DFT results

C1 Cs1 N1 S1 (Pnma), +1.2% shear strain between [010] and [001]
functional: HSE06@PBE
calculated electronic band gap: 5.40 eV

Ag2 Ba1 Te4 Zr1 (Cmm2), at 4 GPa
functional: DFT-PBE
calculated electronic band gap: 0.74 eV

Mo2 S1 Se3 Te4 W2, isolated sheet, +1.5% biaxial strain in its plane
functional: DFT-r2SCAN
hole effective mass (harmonic mean over directions): 3.719 m_0
strain energy E_s: 5.689 meV atom⁻¹
mean in-plane stress (σ_xx + σ_yy)/2 (negative in compression): 1.835 N/m

cubic GaAs
functional: DFT-PBEsol
ρ_calc: 5.292 g/cm3
mean nearest-neighbour (NN) spacing: 2.452 Å
a-axis length: 5.663 Å
average As-site bond length (4 nearest neighbors): 2.452 Å
observed: density = 5.32 g/cm³ (semi-insulating), a = 5.654 Å (zinc blende, 300 K)

Ge7C (P-43m)
functional: AM05
electronic DOS in a window of about ±0.2 eV centered on the Fermi energy: 0.080 states/eV per atom

NiPdGe (P4/nmm)
functional: DFT-r2SCAN
ΔE_f: -0.45 eV/atom

C1 Nb1 Si1 Sn1 (P3m1)
functional: MACE-MPA-0 (machine-learned potential)
volume: 17.1 A^3/atom

K1 Nb1 O6 W1 (Imma)
functional: DFT-r2SCAN
volume: 15.4 A^3/atom

B5 C1 Zr6 (C2/m)
functional: SevenNet-l3i5 (machine-learned potential)
ΔE_f: -0.47 eV/atom

Ag (Fm-3m), at 9 GPa
functional: DFT-PBEsol
volume: 15.6 A^3/atom
observed: Ag (Fm-3m) at ambient pressure: volume = 17.06 Å³/atom (diffraction)

BaPbHf2O6 (P4/mmm), -2.4% biaxial strain in the (001) plane
functional: r2SCAN+SOC
electron effective mass: 0.86 m_0

ScAl5N6 (P3m1)
functional: PET-MAD-S 1.6 (machine-learned potential)
remark: without LO-TO splitting
highest Γ-point phonon frequency: 844 cm^-1

ordered ZrSe1.25S0.75 (Cm)
functional: rev-vdW-DF2
volume: 24.1 A^3/atom

I1 La2 Ni2 (P-6m2), -2.25% biaxial strain in the (11-20) plane
functional: DFT-PBE
electronic DOS in a window of about ±0.2 eV centered on the Fermi energy: 0.917 states/eV per atom
strain energy E_s: 5.779 meV atom⁻¹
average in-plane stress (σ_xx + σ_yy)/2 (tensile > 0): -1.505 GPa

VCr2N3 (P-6m2)
functional: SevenNet-0 (machine-learned potential)
lowest optical-branch frequency at the BZ center (negative for an imaginary mode): 135.8 cm^-1

Ba1 S2 Sn1 (R-3m)
functional: DFT-PBE
elastic stiffness constant C13: 37.22 GPa
elastic stiffness constant C33: 72.16 GPa
elastic stiffness constant C44: 36.15 GPa
Poisson's ratio (Voigt–Reuss–Hill average): 0.275
speed of sound (longitudinal, polycrystalline): 4.262 km s⁻¹
aggregate shear-wave velocity V_S: 2.375 km s⁻¹